| formula | symmetry | case | measured | method | remark | result |
|---|---|---|---|---|---|---|
| S | I4/mmm, #139 | - | - | LDA | - | density of states within about 0.2 eV of the Fermi energy 0.300 states/eV per atom; average Fermi velocity 9.420 10⁵ m/s |
| Pt2GeSn | Amm2 | - | - | RPA@r2SCAN | - | energy difference ΔE with respect to the Pmmn ordered configuration 43.34 meV per atom |
| ZnS | P3m1 | - | ZnS (10-layer polytype, P63mc): volume = 19.76 Å³/atom (diffraction) | r2SCAN+SOC | - | volume 20 Å^3/atom |
| Al4Co5 | I4/mmm | on the lattice of Fe4Co5 | - | PBEsol | doubtful | spin polarisation of the electronic states near the Fermi level -41.22 % |
| In2B4PSb5 | P3m1 | -1.5% biaxial strain in the (0001) plane | - | r2SCAN+rVV10 | - | volume 21 Å^3/atom |
| As4 Hg1 Mg4 Zn1 | P3m1, #156 | uniaxial strain ε = -1.5% along [0001] | - | TPSS | - | computed electronic band gap 0.2 eV |
| Br6 Cs1 Pb2 Rb1 | P4/mmm, #123 | shear strain of +2.4% between the [110] and [001] directions | - | DD-RSH-CAM | doubtful: the k-points may have missed a band edge, or a crossing of bands | computed electronic band gap 2.9 eV |
| As3 In4 P1 | Amm2, #38 | - | - | r2SCAN | - | Voigt–Reuss–Hill shear modulus 30.28 GPa; E_Hill 77.83 GPa; VRH Poisson's ratio 0.285; empirical-model Hv 4.573 GPa; polycrystalline P-wave velocity 4.342 km s⁻¹ |
| Ba3 O7 Ti2 | Imm2, #44 | - | - | LDA | doubtful: it includes the strain energy of another functional's geometry | ΔEf -3.5 eV per atom |
| Fe1 Pt4 Zn1 | P4/mmm, #123 | (001) in-plane biaxial strain of -4.5% | - | LDA | - | volume 13 Å^3/atom |
| W5Si3 | I4/mcm | +1.6% biaxial strain in the (110) plane | unstrained W5Si3 (I4/mcm): band gap = 0 eV (a metal, no gap) | HSE06 | - | computed electronic band gap 0.0 eV |
| Nd2MnIr4As3 | P-4m2 | - | - | MGGAC | - | magnetic moment per atom 1.0 μB per atom |
| Ga3 Pt5 | Pbam, #55 | - | - | r2SCAN | - | a-axis lattice constant 5.527 Å; b lattice parameter 10.92 Å; lattice parameter c 3.945 Å; calculated density 16.52 g/cm^3; mean nearest-neighbour distance 2.574 Å; smallest first-neighbour distance of gallium 2.530 Å |
| Ag1 Ba1 Ga1 Pd1 | R3m, #160 | - | - | optPBE-vdW | - | volume 26 Å^3/atom |
| K2 O6 Po1 Zr1 | Fm-3m, #225 | - | - | PET-MAD-S 1.6 (machine-learned potential) | without LO-TO splitting | highest phonon wavenumber at q = 0 (without LO–TO splitting) 808 cm-1 |
| TiNiAgAl | F-43m | - | - | RPA@r2SCAN | - | ΔEf -0.1 eV per atom |
| Hf1 La2 Mg1 O6 | R3, #146 | - | - | DD-r2SCANH | - | computed electronic band gap 7.1 eV |
| Co1 Ni5 Ti1 | I4mm, #107 | - | - | EAM (force field) | - | volume 12 Å^3/atom |
| S7 Sb2 | P-1, #2 | - | - | SG4 | doubtful | orientationally averaged effective hole mass (harmonic average) 2.357 mₑ |
| La2 Ni3 Sb4 Zn1 | P-4m2, #115 | uniaxial strain ε = +0.5% along [110] | - | PET-OMat-S (machine-learned potential) | - | energy difference ΔE with respect to the unstrained lattice 0.137 meV per atom; axial stress under uniaxial loading (tensile positive) 0.391 GPa |
| Cu2 In1 Sb1 | P4/mmm, #123 | - | - | r2SCAN | doubtful: the cell is unstable against strain in DFT | elastic modulus C11 83.39 GPa; elastic modulus C12 97.06 GPa; elastic modulus C13 48.64 GPa; elastic modulus C33 134.8 GPa; elastic modulus C44 -4.53 GPa |
| Ca1 F6 Lu1 Rb1 | P-6, #174 | - | - | WC | - | volume 13 Å^3/atom |
| S4 Se1 Sr3 Te1 Zn3 | C2, #5 | - | - | PBEsol | - | orientationally averaged effective hole mass (harmonic average) 0.518 mₑ |
| Ga2 Se1 Te1 | P3m1, #156 | - | GaTe0.5Se0.5 (alloy, monoclinic, C2/m): band gap = 1.8 eV (nanostructure, photoluminescence) | HSE06+D3 | - | computed smallest valence-to-conduction band gap at the same k-point 1.323 eV; Voigt–Reuss–Hill shear modulus 15.01 GPa; E_Hill 37.06 GPa; elastic modulus C11 86.21 GPa; elastic modulus C12 20.38 GPa; elastic modulus C13 6.61 GPa |
| Bi2 F8 Fe1 | C2/m, #12 | +1.5% biaxial strain in (001), no Poisson relaxation | - | PBEsol+DMFT | - | largest local d moment surviving at long times in the paramagnet 3.923 μB; largest instantaneous d-shell moment m_inst 3.933 μB |
| Ta5WCo4 | P4/mmm | at 3 GPa | - | PET-OMat-S (machine-learned potential) | - | volume 15 Å^3/atom |
| Ba2TaO4 | I4/mmm | +0.8% uniaxial strain along [001] | - | r2SCAN+rVV10 | - | volume 16 Å^3/atom |
| Al1 Cr5 Ga1 Mo1 | Pmm2, #25 | (001) in-plane biaxial strain of -2.4% | - | GAM | - | computed electronic band gap 0.0 eV |
| Au5 W1 | P-62m, #189 | (0001) in-plane biaxial strain of +2.4% | - | LAK | - | optical reflectance for 589 nm light 46.10 %; refractive index at 589 nm 3.681; extinction coefficient k at 589 nm 2.325; refractive index at 193 nm 1.270; extinction coefficient k at 193 nm 2.071 |
| Mn1 Na2 Sn1 Te4 | P-4, #81 | - | - | TASK | - | computed electronic band gap 1.3 eV |
| Ag5 Al6 | Immm, #71 | - | - | PBEsol | - | density of states within about 0.4 eV of the Fermi energy 0.325 states/eV per atom |
| W4GeC | P2/c | - | - | PET-MAD-S 1.6 (machine-learned potential) | - | volume 15 Å^3/atom |